{"compound": "Cs2K3NaH4F2", "space_group": "C2", "system": "+1% biaxial strain in the (001) plane", "method": "PBEsol", "cell volume per atom [Å³ per atom]": 23.0}
{"compound": "SrLaZn2Ga2", "space_group": "P-3m1", "method": "SevenNet-l3i5 (machine-learned potential)", "remark": "without LO-TO splitting", "highest-frequency Γ mode without LO–TO splitting [cm⁻¹]": 145}
{"compound": "MoNi2Al", "space_group": "P4/mmm", "system": "[110]–[001] shear strain: +4.5%", "method": "SCAN+rVV10", "electronic density of states near the Fermi level (within about 0.2 eV) [states/eV per atom]": 0.760, "average v_F [10⁵ m/s]": 3.796, "strain-induced change in total energy [meV/atom]": 12.09, "shear stress σ_s [GPa]": 7.006}
{"compound": "SrTiN2", "space_group": "I-42d", "method": "PBEsol", "⟨ε_∞⟩": 7.081, "n_∞ (orientational average)": 2.661, "birefringence (n_e − n_o)": -0.125}
{"compound": "L10 CoPt", "system": "+2% [001] uniaxial strain, lateral dimensions fixed", "method": "LDA+SOC", "net magnetic moment μ [μB per atom]": 1.05, "observed": "unstrained CoPt (P4/mmm): net moment = 1.2 μB/atom"}
{"compound": "BaMg2Zn", "space_group": "R3m", "method": "SCAN", "electronic density of states near the Fermi level (within about 0.2 eV) [states/eV per atom]": 0.800, "average v_F [10⁵ m/s]": 4.011}
{"compound": "A15 Mo3Al", "method": "PBEsol", "remark": "without LO-TO splitting", "highest-frequency Γ mode without LO–TO splitting [cm⁻¹]": 353}
{"compound": "Ti3WC4", "space_group": "R-3m", "method": "PBEsol", "electrical resistivity at 300 K [μΩ-cm]": 29.3}
{"compound": "Ti3Mo3AgCu", "space_group": "R3", "method": "HSE06", "cell volume per atom [Å³ per atom]": 15.5}
{"compound": "half-Heusler HfCoBi", "space_group": "F-43m", "method": "LDA", "conduction-band effective mass [m_0]": 1.41}
{"compound": "AuRhO2", "space_group": "P6_3/mmc", "method": "LDA+U", "hole effective mass m_h* harmonically averaged over directions [m_0]": 3.407}
{"compound": "Al5P2As2Sb", "space_group": "Imm2", "system": "at 6 GPa", "method": "HSE06", "computed min. direct gap [eV]": 1.530}
{"compound": "zinc-blende boron monophosphide", "system": "[001] axis strained uniaxially by -2.4%", "method": "PBEsol", "lowest zone-centre optic mode frequency (negative when imaginary) [cm⁻¹]": 821.2, "κ_l,avg (300 K) [W/m·K]": 532.8, "κ_L (⊥ c, 300 K) [W/m·K]": 535.0, "phonon thermal conductivity along the c-axis at 300 K [W/m·K]": 528.4, "isotopically pure lattice thermal conductivity κ_pure at 300 K, averaged over x, y and z [W/m·K]": 600.4, "observed": "unstrained BP (F-43m): thermal conductivity = 540 W/(m K), thermal conductivity = 350 W/(m K) (300 K)"}
{"compound": "SrCa5S6", "space_group": "C2/m", "method": "PBEsol", "v_t (polycrystal) [km/s]": 3.736, "θ_D from elastic constants [K]": 432.7}
{"compound": "Ba2ScSbO6", "space_group": "Fm-3m", "system": "under biaxial strain of +2.25% in the (001) plane, other dimensions fixed", "method": "optB88-vdW", "strain-induced change in total energy [meV/atom]": 13.74, "average in-plane stress (tensile positive) [GPa]": 6.440}
{"compound": "half-Heusler HfPdSn", "space_group": "F-43m", "system": "at 1.5 GPa", "method": "r²SCANh", "computed bandgap [eV]": 0.83}
{"compound": "ZnLaRu2Ge2", "space_group": "P4mm", "method": "PBEsol", "remark": "without LO-TO splitting", "highest-frequency Γ mode without LO–TO splitting [cm⁻¹]": 287}
{"compound": "NiCuIn", "space_group": "F-43m", "system": "cell parameters taken from NiAuIn", "method": "optB88-vdW", "electronic density of states near the Fermi level (within about 0.2 eV) [states/eV per atom]": 0.548, "average v_F [10⁵ m/s]": 6.672, "largest single-site spin moment (m_max) [μB]": 0.000}
{"compound": "iridium(IV) oxide", "space_group": "P4_2/mnm", "method": "r2SCAN", "theoretical density [g/cm3]": 11.70, "mean nearest-neighbour distance [Å]": 1.958, "a-axis lattice constant [Å]": 4.487, "c [Å]": 3.162, "average distance d_avg from Ir to the 6 nearest atoms [Å]": 1.982, "observed": "density = 11.7 g/cm³ (tetragonal, 298 K), a = 4.49, c = 3.14 Å (rutile)"}
{"compound": "Ta2V3N5", "space_group": "P-6m2", "method": "r2SCAN", "cell volume per atom [Å³ per atom]": 9.5}
{"compound": "BaSrTe2", "space_group": "P4/mmm", "method": "PBEsol+D3(BJ)", "computed min. direct gap [eV]": 1.571}
{"compound": "Br3F", "space_group": "Cmc21", "method": "HSE06+D3", "a-axis lattice constant [Å]": 7.478, "cell parameter along the b axis [Å]": 8.605, "c [Å]": 7.799, "theoretical density [g/cm3]": 3.424, "mean nearest-neighbour distance [Å]": 2.083, "min. F–1NN distance [Å]": 1.840}
{"compound": "Cs2AgAuTe2", "space_group": "P-6m2", "method": "PET-OMat-S+D3(BJ) (machine-learned potential)", "elastic stiffness constant C44 [GPa]": 11.91, "polycrystalline Poisson's ratio ν (Hill average)": 0.268, "aggregate compressional wave velocity V_P [km/s]": 2.775, "v_t (polycrystal) [km/s]": 1.563, "θ_D from elastic constants [K]": 156.2}
{"compound": "SrCaCd4Se6", "space_group": "C2", "method": "PBEsol", "remark": "doubtful: the cell and its end members may not have kept one structure", "ΔH_mix relative to SrCa5Se6 (C2/m) and SrCd5Se6 (C2/m) [meV/atom]": 15.75}
{"compound": "LiSrP", "space_group": "P6_3/mmc", "system": "cell parameters taken from LiBaP", "method": "N12-SX", "computed min. direct gap [eV]": 1.534}
{"compound": "BaAuIn3", "space_group": "I4mm", "system": "biaxial ε_∥ = -1%, (110) plane", "method": "r2SCAN", "a-axis lattice constant [Å]": 4.813, "c [Å]": 11.93, "theoretical density [g/cm3]": 8.163, "mean nearest-neighbour distance [Å]": 2.937, "min. Ba–1NN distance [Å]": 3.605, "first-shell Ba bond distance (max.) [Å]": 3.895}
{"compound": "Ti5Ir", "space_group": "P4/mmm", "method": "rSCAN", "electronic density of states near the Fermi level (within about 0.2 eV) [states/eV per atom]": 1.143}
{"compound": "α-cristobalite SiO2", "space_group": "P41212", "system": "-1% biaxial strain in the (100) plane", "method": "r²SCANh", "computed bandgap [eV]": 7.17, "observed": "unstrained SiO2 (phase not stated): band gap = 9.0 eV (300 K)"}
{"compound": "TaGeAs", "space_group": "P3_212", "method": "OFR2", "electronic density of states near the Fermi level (within about 0.4 eV) [states/eV per atom]": 0.429, "ΔH_mix relative to TaGe2 (P6222) and TaAs2 (P6222) [meV/atom]": 7.751}
{"compound": "Sr4BaS5", "space_group": "I4/mmm", "method": "PET-OMAD-S (machine-learned potential)", "bulk modulus K [GPa]": 49}
{"compound": "ZnCd2HgS3Se", "space_group": "Pm", "method": "LDA", "remark": "doubtful: it includes the strain energy of another functional's geometry", "heat of formation [eV atom⁻¹]": -0.56}
{"compound": "ZrNi2Si2", "space_group": "I4/mmm", "system": "+1.5% [001] uniaxial strain, lateral dimensions fixed", "method": "r2SCAN", "electrical resistivity at 300 K [μΩ-cm]": 13.1}